## K<sub>4</sub>CuAlF<sub>8</sub> (C2/m, no. 12)
GGA-PBEsol results
shortest bond length from K to its first coordination sphere: 2.490 Å
longest K bond length in the first coordination shell: 3.347 Å

## GePb<sub>2</sub>C<sub>3</sub> (P3m1, no. 156)
r2SCAN+rVV10 results
remark: doubtful: it includes the strain energy of another functional's geometry
heat of formation: 1.39 eV atom⁻¹

## Zr<sub>5</sub>C<sub>2</sub>N<sub>3</sub> (R-3m, no. 166)
LAK results
remark: doubtful: it includes the strain energy of another functional's geometry
heat of formation: -1.50 eV atom⁻¹

## SnSi<sub>2</sub>Ge<sub>3</sub> (P3m1, no. 156), (0001) in-plane biaxial strain of +2%
GGA-PBEsol results
calculated electronic band gap: 0.00 eV

## TiSiC<sub>2</sub> (P3m1, no. 156)
GGA-PBEsol results
volume: 11.6 A^3/atom

## CrCl<sub>3</sub>, free-standing 2D crystal, +3% in-plane biaxial strain
GGA-PBE results
VBM depth below vacuum: 6.83 eV

## MgCu2-type BaPd<sub>2</sub>, at the lattice parameters of BaRh<sub>2</sub>
GGA-PBEsol results
G<sub>VRH</sub>: 39.67 GPa
E<sub>Hill</sub>: 107.0 GPa
C<sub>11</sub>: 153.3 GPa
C<sub>12</sub>: 99.51 GPa
C<sub>44</sub>: 51.48 GPa
ν (Hill average): 0.348

## ordered In<sub>0.75</sub>Ga<sub>0.25</sub>P (Pmm2, no. 25), (001) in-plane biaxial strain of +1.5%
GGA-PBEsol results
lattice parameter a: 4.134 Å
lattice parameter b: 8.286 Å
length of lattice vector c: 5.674 Å
calculated density: 4.597 g/cm³
nearest-neighbor distance averaged over all atoms: 2.464 Å
shortest bond length from In to its first coordination sphere: 2.536 Å

## InGaAlN<sub>3</sub> (P3m1, no. 156), (0001) in-plane biaxial strain of -1.5%
GGA-PBEsol results
lattice parameter a: 3.217 Å
length of lattice vector c: 16.22 Å
calculated density: 5.793 g/cm³
nearest-neighbor distance averaged over all atoms: 1.939 Å
shortest bond length from Ga to its first coordination sphere: 1.916 Å
longest Ga bond length in the first coordination shell: 1.969 Å

## Co2NiSn (Fm-3m)
GGA-PBEsol results
heat of formation: 0.02 eV atom⁻¹

## pyrite-type RuTe<sub>2</sub>
GGA-PBEsol results
volume: 22.3 A^3/atom
measured: volume = 21.75 Å³/atom (diffraction)

## GeBi<sub>3</sub>SbSe<sub>7</sub> (P3m1, no. 156)
rSCAN results
remark: doubtful: it includes the strain energy of another functional's geometry
heat of formation: -0.33 eV atom⁻¹

## FePtNi<sub>6</sub> (P4/mmm, no. 123)
PET-OMat-S (machine-learned potential) results
bulk modulus K: 193 GPa

## ordered Mg<sub>0.5</sub>Zn<sub>0.5</sub>O (Pmc2<sub>1</sub>, no. 26), [100] axis strained uniaxially by -0.8%
r²SCAN results
strain energy: 0.370 meV/atom
σ<sub>uniaxial</sub> (tensile > 0): -1.034 GPa

## BiSb3Te6, sheet, +1.5% biaxial strain in its plane
PET-OMat-S (machine-learned potential) results
strain energy: 3.005 meV/atom
average in-plane stress (tensile positive): 0.942 N/m

## zinc-blende ZnS (F-43m)
GGA-PBE results
remark: without LO-TO splitting
top zone-centre optical mode: 260 cm-1
measured: highest zone-centre phonon = 277 cm⁻¹ (Raman scattering at room temperature)

## Fe<sub>2</sub>PtPd (Cmmm, no. 65)
r²SCAN results
calculated electronic band gap: 0.00 eV

## NaSn3 (Pm-3m), +2.4% uniaxial strain along [001]
r²SCAN results
remark: doubtful
average Fermi velocity: 7.264 10⁵ m/s
strain energy: 1.570 meV/atom

## Al<sub>3</sub>V<sub>2</sub>As<sub>3</sub> (R32, no. 155)
PET-OMat-S (machine-learned potential) results
bulk modulus K: 88 GPa

## BiSbSeTe<sub>2</sub> (Cm, no. 8), (001) in-plane biaxial strain of +1.5%
PBE+D3(BJ) results
remark: doubtful: the gap is so narrow that the bands may be crossed or inverted
calculated electronic band gap: 0.14 eV

## ordered Sc<sub>0.5</sub>In<sub>0.5</sub>N (R-3m, no. 166), (10-10) in-plane biaxial strain of +1%
GGA-PBEsol results
lattice parameter a: 3.246 Å
length of lattice vector c: 15.72 Å
calculated density: 6.470 g/cm³
nearest-neighbor distance averaged over all atoms: 2.257 Å
shortest bond length from N to its first coordination sphere: 2.239 Å
longest N bond length in the first coordination shell: 2.342 Å

## Na<sub>3</sub>As (Fm-3m, no. 225), [110] axis strained uniaxially by -0.5%
GW (G0W0@PBE) results
calculated electronic band gap: 0.72 eV

## ordered Hg<sub>0.5</sub>Zn<sub>0.5</sub>Te (R3m, no. 160)
MACE-MPA-0 (machine-learned potential) results
volume: 33.3 A^3/atom

## Ti<sub>3</sub>VC<sub>2</sub>N<sub>2</sub> (R-3m, no. 166), [0001] axis strained uniaxially by +0.8%
GGA-PBE results
volume: 9.6 A^3/atom

## AlTaO<sub>4</sub> (I-4m2, no. 119), (001) in-plane biaxial strain of -3%
r²SCAN results
strain energy: 26.38 meV/atom
⟨σ<sub>∥</sub>⟩ (tension positive): -12.06 GPa

## L12 FeNi<sub>3</sub> (Pm-3m, no. 221), [001] axis strained uniaxially by +1%
WC results
calculated electronic band gap: 0.00 eV

## VTa<sub>2</sub>NbS<sub>8</sub> (Pmmm, no. 47)
r²SCAN results
net spin moment: 0.17 μ_B/atom

## γ′-Ni<sub>3</sub>Al, at 16 GPa
LDA results
remark: doubtful: the smearing may have much effect on the result
density of states N(E) averaged over approximately E<sub>F</sub> ± 0.2 eV: 1.067 states/eV per atom
average Fermi velocity: 2.247 10⁵ m/s
max. atomic spin moment m<sub>s</sub>: 0.001 Bohr magnetons
measured: Ni3Al (cubic Cu3Au type (L1_2), Pm-3m) at ambient pressure: ordered moment = 0.075 μB (for Ni, magnetisation)

## Y<sub>2</sub>AlN<sub>3</sub> (Immm, no. 71)
GGA-PBEsol results
calculated minimum direct band gap: 1.057 eV

## ordered In<sub>0.75</sub>Ga<sub>0.25</sub>N (P3m1, no. 156)
LAK results
volume: 15.1 A^3/atom

## Pd<sub>3</sub>Fe (Pm-3m, no. 221), at the lattice parameters of Ni<sub>3</sub>Fe
MACE-MPA-0 (machine-learned potential) results
remark: without LO-TO splitting
top zone-centre optical mode: 377 cm-1

## AlBiSc<sub>2</sub>O<sub>6</sub> (R32, no. 155)
PW91 results
heat of formation: -2.69 eV atom⁻¹